Calculated properties

Q: What does HSE06 give for Mg3ZrTa2Zn3Sn3 [P-1]?
A: The volume is 18.6 Å³/atom.

Task: estimate the HSE06 result for Ni₃Pd₂PtMnFe [Pm, monoclinic] (remark: doubtful: the cell isn't fully relaxed).
Answer: volume 13.8 Å³/atom

Task: estimate the r²SCAN result for Cd₂Pd₅Ag [I4/mmm, tetragonal].
Answer: volume 16.3 Å³/atom

Q: What does PET-MAD-S 1.6 (machine-learned potential) give for Pd₃HfSc₂Ge₃ [Amm2, orthorhombic]?
A: The volume is 17.0 Å³/atom.

Q: What does r²SCAN give for Zn₂BeTe₃ [P3m1, trigonal]?
A: The volume is 26.6 Å³/atom.

Task: estimate the PBEsol result for BiRh₂PS₂ [P2₁, monoclinic].
Answer: volume 17.1 Å³/atom

Q: What does PET-MAD-S 1.6 (machine-learned potential) give for Na5BrI4 [I4/mmm]?
A: The volume is 31.9 Å³/atom.

Q: What does PBEsol give for Mo₆C₅ [C2/m, monoclinic]?
A: The volume is 11.0 Å³/atom.

Q: What does PET-OMAD-S (machine-learned potential) give for Zr2B [R3m]?
A: The volume is 16.5 Å³/atom.

Q: What does BEEF-vdW give for WVS4 [Pmma]?
A: The volume is 19.1 Å³/atom.

Task: estimate the r²SCAN result for NbRbCl₆ [R-3, rhombohedral].
Answer: volume 28.1 Å³/atom

Task: estimate the MACE-MPA-0 (machine-learned potential) result for Cd₅STe₄ [I4/m, tetragonal].
Answer: volume 27.5 Å³/atom

Task: estimate the r2SCAN+D3(BJ)-ATM result for ZnYAsO [R-3m, rhombohedral].
Answer: volume 17.2 Å³/atom

Q: What does HSE06 give for Sn₂Pb₂MgSe₅ [Imm2, orthorhombic]?
A: The volume is 26.9 Å³/atom.

Task: estimate the PBEsol result for Ag8Sb [I4/mmm].
Answer: volume 17.5 Å³/atom

Task: estimate the PBEsol result for BaSrMg5Ag5 [Pmmm].
Answer: volume 23.3 Å³/atom

Task: estimate the r²SCAN result for MgCu2SiSTe3 [Cm].
Answer: volume 25.2 Å³/atom

Task: estimate the r²SCAN result for V₃NbO₁₀ [P1, triclinic].
Answer: volume 10.7 Å³/atom

Q: What does PET-OMAD-S (machine-learned potential) give for AlAuCa [P4/nmm, tetragonal]?
A: The volume is 21.7 Å³/atom.

Q: What does SevenNet-0 (machine-learned potential) give for In₂Sc₄O [I4/mmm, tetragonal] (remark: doubtful: it relaxed to a cell whose proportions differ from the given one's by over 8%)?
A: The volume is 21.3 Å³/atom.

Q: What does LDA give for Cu3Au-type Pt₃V?
A: The volume is 14.2 Å³/atom.
In experiments on it, the volume is 14.59 Å³/atom (diffraction).

Task: estimate the PET-OMAD-S (machine-learned potential) result for Ga₄Ti₃Hf₉N₂ [I4mm, tetragonal].
Answer: volume 16.9 Å³/atom

Task: estimate the PET-OMat-S (machine-learned potential) result for Al₃GaBAs₅ [Imm2, orthorhombic].
Answer: volume 21.5 Å³/atom

Task: estimate the PBEsol result for WCa₂O₅ [C2, monoclinic].
Answer: volume 14.9 Å³/atom

Q: What does PET-MAD-S 1.6 (machine-learned potential) give for YAgAl [P-62m]?
A: The volume is 21.4 Å³/atom.

Q: What does PBEsol give for AlZnAu₂Sr [F222, orthorhombic]?
A: The volume is 21.0 Å³/atom.

Task: estimate the HSE06 result for H₈N₂ClF [F-43m, cubic].
Answer: volume 8.0 Å³/atom

Q: What does PET-OMat-S (machine-learned potential) give for BiPd₂Zr₄Sb₅ [I-42m, tetragonal]?
A: The volume is 23.1 Å³/atom.

Q: What does MEAM (force field) give for VCo3 [R-3m]?
A: The volume is 11.2 Å³/atom.
When VCo3 (P6/mmm) is measured, the volume is 11.21 Å³/atom (diffraction).

Task: estimate the PBEsol result for GaIn₂As₂Sb [P-3m1, trigonal].
Answer: volume 22.8 Å³/atom

Task: estimate the EAM (force field) result for MoTi [Pmmn, orthorhombic].
Answer: volume 16.5 Å³/atom

Q: What does r²SCAN give for In₂SrBa₂As₃P [Cm, monoclinic]?
A: The volume is 29.9 Å³/atom.